First-principles data

Formula, Symmetry, System, Functional, Remark, Result, expt.
Cd2SSe4Zn3, "R3m, rhombohedral", -, DFT-r2SCAN, -, lattice constant a 4.092 Å; c lattice constant 50.50 Å, -
C4TiVZr2, "R3m, rhombohedral", -, DFT-r2SCAN, -, lattice constant a 3.178 Å; c lattice constant 30.91 Å, -
CeMg2Si2, "P4/mmm, tetragonal", "Sr at the Ce position (Sr_Ce), 16.7% Sr-doped", DFT-PBEsol, -, lattice constant a 4.201 Å; c lattice constant 5.788 Å; avg. dopant–NN distance (16 neighbors) 3.406 Å; change in average atomic volume 1.694 %, -
wurtzite MgTe, -, -, DFT-r2SCAN, -, lattice constant a 4.576 Å; c lattice constant 7.456 Å, "a = 4.52, c = 7.33 Å (wurtzite)"
CaHfMg14, "P-6m2, hexagonal", -, DFT-r2SCAN, -, lattice constant a 6.499 Å; c lattice constant 10.26 Å, -
RbLiPbCl6, P312, -, DFT-r2SCAN, -, lattice constant a 6.613 Å; c lattice constant 7.339 Å, -
Ag4AuPd, "C2/m, monoclinic", -, DFT-r2SCAN, -, lattice constant a 9.062 Å; lattice parameter b 4.113 Å; c lattice constant 5.712 Å, -
CaNi2O5, "Pmmn, orthorhombic", -, DFT-r2SCAN, -, lattice constant a 3.634 Å; lattice parameter b 10.40 Å; c lattice constant 5.413 Å; theoretical density 3.855 g/cc; mean nearest-neighbour (NN) spacing 1.798 Å; shortest interatomic distance 1.475 Å, -
Co3Ta, "I4/mmm, tetragonal", "Ir at the Co position (Ir_Co) (site 3 of 3), 1 in every 24 substituted", DFT-r2SCAN, -, lattice constant a 3.627 Å; c lattice constant 14.44 Å; avg. dopant–NN distance (12 neighbors) 2.599 Å; change in average atomic volume 1.305 %, -
HfTaN2, P-3m1, "Ti substituting for Hf, 1 in 9", DFT-r2SCAN, -, lattice constant a 2.994 Å; c lattice constant 5.794 Å; avg. dopant–NN distance (6 neighbors) 2.246 Å; change in average atomic volume -0.913 %, -
CoFe5Ge6, "P2/m, monoclinic", "Sn at the Ge position (Sn_Ge) (next to 2 Co and 4 Fe), 1 in every 12 substituted", DFT-r2SCAN, "doubtful: the cells may be in different spin or electronic states, so their differences needn't come from the stated change", lattice constant a 4.992 Å; lattice parameter b 4.179 Å; c lattice constant 8.660 Å; avg. dopant–NN distance (6 neighbors) 2.609 Å; change in average atomic volume 5.193 %, -
SeTa2, "P4/nmm, tetragonal", "Ru at the Ta position (Ru_Ta) (13-fold site), 1 in every 16 substituted", r2SCAN+rVV10, -, lattice constant a 3.355 Å; c lattice constant 10.10 Å; avg. dopant–NN distance (13 neighbors) 2.966 Å; change in average atomic volume 0.344 %, -
Cl3CsMn, "R3m, rhombohedral", "Cu at the Mn position (Cu_Mn) (site 2 of 3), 1 in every 6 substituted", DFT-PBEsol, -, lattice constant a 7.138 Å; c lattice constant 26.53 Å; avg. dopant–NN distance (6 neighbors) 2.474 Å; change in average atomic volume -1.939 %, -
zinc blende TeZn, -, -, DFT-r2SCAN, -, lattice constant a 6.115 Å, "a = 6.101 Å (zincblende, 298 K)"
AlPdPt, "Pnma, orthorhombic", "Hg at the Al position (Hg_Al), 1 in every 8 substituted", DFT-r2SCAN, -, lattice constant a 5.446 Å; lattice parameter b 4.096 Å; c lattice constant 7.953 Å; avg. dopant–NN distance (10 neighbors) 2.778 Å; change in average atomic volume 2.297 %, -
OTeU, "P4/nmm, tetragonal", "Cl at the O position (Cl_O), 1 in every 8 substituted", DFT-PBEsol, -, lattice constant a 3.992 Å; c lattice constant 7.467 Å; avg. dopant–NN distance (4 neighbors) 2.582 Å; change in average atomic volume 3.722 %, -
AgAu3, "Cmmm, orthorhombic", -, DFT-r2SCAN, -, lattice constant a 5.815 Å; lattice parameter b 8.258 Å; c lattice constant 2.910 Å, -
Cu3VSe4, P-43m, -, DFT-PBEsol, -, lattice constant a 5.518 Å, a = 5.569 Å (powder)
PtS6Sn3Te2, "Cm, monoclinic", "Ga at the Sn position (Ga_Sn) (next to 4 S and 2 Te), 1 in every 12 substituted", DFT-r2SCAN, -, lattice constant a 12.79 Å; lattice parameter b 7.670 Å; c lattice constant 7.413 Å; avg. dopant–NN distance (6 neighbors) 2.624 Å; change in average atomic volume -1.605 %, -
Pt2Rh3Ru5, "P3m1, trigonal", "Cu at the Rh position (Cu_Rh) (site 3 of 3), 8.33% Cu-doped", DFT-r2SCAN, -, lattice constant a 2.718 Å; c lattice constant 21.76 Å; avg. dopant–NN distance (12 neighbors) 2.698 Å; change in average atomic volume -0.289 %, -
Ge6SSeTe4, P3m1, -, r2SCAN+rVV10, -, lattice constant a 4.067 Å; c lattice constant 21.29 Å, -
hR24-WB3, R-3m, -, DFT-r2SCAN, -, lattice constant a 5.197 Å; c lattice constant 9.378 Å, -
O2PdRa, "Cmcm, orthorhombic", -, DFT-HSE06, -, lattice constant a 5.987 Å; lattice parameter b 9.340 Å; c lattice constant 5.344 Å, -
Sr7Bi3O2, I4/mmm, -, DFT-r2SCAN, -, lattice constant a 5.060 Å, -